According to r²SCAN, the (100) facet of cubic MgHfF6 (Fm-3m) has an IP of 10.3 eV.
At the r2SCAN+rVV10 level, trigonal Ca2SnI3 (P3m1) (remark: the crystal is unstable) shows a decomposition energy for loss of solid I of 2.00 eV per I atom.
According to r²SCAN, orthorhombic LaCoGe2 (Cmcm) has a bulk modulus B0 of 93 GPa.
According to PBEsol+DMFT at 600 K with a fixed double counting, Ni9Ge (P4/mmm) (double counting: fixed, bands: pbesol, kelvin: 600) has a proportion of states on the magnetic ions at the poorer edge of the DMFT band gap, defined as 0 if the gap is absent or set by a broad band of 0.00 %.
At the r²SCAN level, orthorhombic YFeC2 (Amm2) shows a theoretical density of 5.63 g/cc, an energy relative to competing phases of 28 meV atom⁻¹, an E_coh of 6.29 eV atom⁻¹ and a DOS at the Fermi level of 0.04 per eV per atom.
At the r2SCAN+rVV10 level, tetragonal YRhGaSb3 (P4/nmm) (remark: the magnetic order is undecided) shows a largest local moment of 0.48 μ_B, a μ0M of 0.00 T, an unsigned degree of spin polarisation at EF of 0.00 % and an energy by which FM order is favored over the best competing order of 0.0 meV per magnetic atom.
At the r2SCAN+rVV10 level, hexagonal Li8AsCl5 (P-6m2) shows a formation energy of -1.7 eV atom⁻¹.
According to HSE06+D3, monoclinic CuMnOSe (P21/m) has a theoretical density of 5.66 g/cc.
At the r²SCAN level, tetragonal MnCu2 (I4/mmm) shows a V/N of 13 Å^3/atom.
According to r²SCAN, orthorhombic Y2Ge (Pmma) (remark: the magnetic order is undecided) has a largest local moment of 0.24 μ_B, a μ0M of 0.01 T, an unsigned degree of spin polarisation at EF of 16 % and an energy by which FM order is favored over the best competing order of 2 meV per magnetic atom.
According to TASK, P2S5 (C2) has a calculated energy difference ΔEg between the smallest direct and fundamental band gaps in TASK of 0.24 eV.
According to r2SCAN+rVV10, rhombohedral MgCoSb2 (R-3m) has a theoretical density of 6.48 g/cc, an energy relative to competing phases of 240 meV atom⁻¹, an E_coh of 3.13 eV atom⁻¹ and a DOS at the Fermi level of 0.43 per eV per atom.
At the r²SCAN level, Mg6SiO8 (Fm-3m) shows a formation energy of -3.0 eV atom⁻¹.
At the r2SCAN+rVV10 level, monoclinic CuF2 (P21/c) shows a V/N of 11 Å^3/atom. Experiment gives it a volume of 11.57 Å³/atom (diffraction).
According to PBEsol+DMFT at 600 K with a fixed double counting, paramagnetic, tetragonal Nb2FeB2 (P4/mbm) (double counting: fixed, bands: pbesol, kelvin: 600) has an Eg (DMFT, paramagnetic) of 0.0 eV, a largest long-time local moment (z component, paramagnetic DMFT) of 1.65 μ_B and a largest instantaneous local magnetic moment along one axis from DMFT of 2.21 μ_B.
According to r²SCAN, tetragonal Fe3NS2 (I-4m2) (remark: the magnetic order is undecided) has a magnetic moment per atom of 0.0 μB per atom.
At the r²SCAN level, orthorhombic BaAg3P (Cmcm) shows a magnetic moment per atom of 0.0 μB per atom.
At the PBEsol+DMFT at 600 K, paramagnetic level, triclinic CrTa17N9 (P1) shows a m*/m_band (DMFT) of 1.30, a γ per formula unit (DMFT) of 38.4 mJ/(mol K²), an instantaneous local moment (DFT+DMFT) of 2.4 μ_B, a DMFT local moment m_loc on long timescales of 1.24 μ_B and an Eg (DMFT, paramagnetic) of 0.0 eV.
According to r²SCAN, orthorhombic KNaNpO3 (Pmma) has a magnetic moment per atom of 0.0 μB per atom.
According to r²SCAN, monoclinic Y11Sb5O28 (Pm) has a magnetic moment per atom of 0.0 μB per atom.
According to r²SCAN, hexagonal Y3Sn (P63/mmc) has a V/N of 29 Å^3/atom.
According to r2SCAN+U, the (10-12) facet of trigonal Mg2VO3 (P-3m1) has a surface formation energy of 1.2 J/m^2.
According to BEEF-vdW, monoclinic SnTaO4 (C2/c) (compare: mixture) has an E_f (BEEF-vdW) of -2.311 eV atom⁻¹, a Bayesian error estimate for the energy of formation (BEEF-vdW) of 0.241 eV atom⁻¹, an uncertainty in the energy above the competing-phase mixture of 1 meV atom⁻¹ and a share of ensemble functionals that energetically favor it over the mixture of competing phases of 11 %.
At the r²SCAN level, triclinic Sr2Zn2(SO4)3S (P-1) (non-spin-polarized) shows a formation energy of -2.0 eV atom⁻¹.